crystal  symmetry  method  remark  magnetic moment per atom [μB per atom]  experimental value
Co₂GaPt₄  C2/m, monoclinic  DFT (r2SCAN)  -  0.67  -
Mn2Pt5Zn  P4/mmm  DFT (r2SCAN)  -  0.00  -
CrSi2  Fddd  DFT (r2SCAN)  -  0.00  -
tungsten trioxide  P6mm, hexagonal  DFT (r2SCAN)  -  0.00  -
LaMo₃N₅W  Pmmm, orthorhombic  DFT (r2SCAN)  -  0.00  -
MnTeO3  Pnma  r2SCAN+U+rVV10  -  0.00  -
Cs₃F₅O₅V₂  P-1, triclinic  DFT (r2SCAN)  -  0.00  -
B₃IrS₃  R3m, rhombohedral  DFT (r2SCAN)  -  0.00  -
F₅NiTl  C2/c, monoclinic  r2SCAN+U  -  0.00  -
niobium monosulfide  P-6m2, hexagonal  DFT-PBE  -  0.00  -
B2 PdCu  Pm-3m  DFT-PBE  -  0.00  -
As₇Fe₃Na₂Ni₉  P-6, hexagonal  DFT (r2SCAN)  -  0.00  -
CuRe₃Ti₄  P4/mmm, tetragonal  DFT (r2SCAN)  -  0.00  -
BaCe₂S₅Zn  I4/mcm, tetragonal  DFT (r2SCAN)  the magnetic order is undecided  0.22  -
Fe₅O₁₂Rh₃  P1, triclinic  r2SCAN+U  -  0.75  -
CaPd2Ge2  I4/mmm  DFT (r2SCAN)  -  0.00  -
Li2MgPb  F-43m  DFT (r2SCAN)  -  0.00  -
H₈La₂Sr  I4/mmm, tetragonal  hybrid DFT (HSE06)  -  0.00  -
CrSbF8  C2221  r2SCAN+U  -  0.00  -
Li₅Ni₃O₈  R-3m, rhombohedral  r2SCANh  -  0.06  -
Mn₂Na₃O₅  P-1, triclinic  DFT (r2SCAN)  -  0.00  -
TlVMo3S8  P63/mmc  r2SCAN+rVV10  -  0.00  -
KNpO₃  Pm-3m, cubic  DFT (r2SCAN)  -  0.00  -
AuI₃K  P2₁/c, monoclinic  r2SCAN+rVV10  -  0.00  -
As₂CuLaZn  P3m1, trigonal  DFT (r2SCAN)  -  0.00  -
CuGe₄P₃  C222₁, orthorhombic  DFT (r2SCAN)  -  0.00  -
As₄BeCs₂Ti₂  P4₂/mcm, tetragonal  r2SCAN+rVV10  -  0.00  -
Cs₃I₉Lu₂  P-3m1, trigonal  DFT-PBE  -  0.00  -
CaFe2Si2  I4/mmm  DFT-PBE  -  0.32  -
BaC₂Ni  Cmcm, orthorhombic  r2SCAN+rVV10  -  0.00  -
HT-lithium cobalt oxide  -  DFT (r2SCAN)  -  0.00  -
iron monoboride  I4₁/amd, tetragonal  DFT (r2SCAN)  -  1.06  FeB (Pnma): saturation moment per atom = 0.549 μB (powder, magnetometry)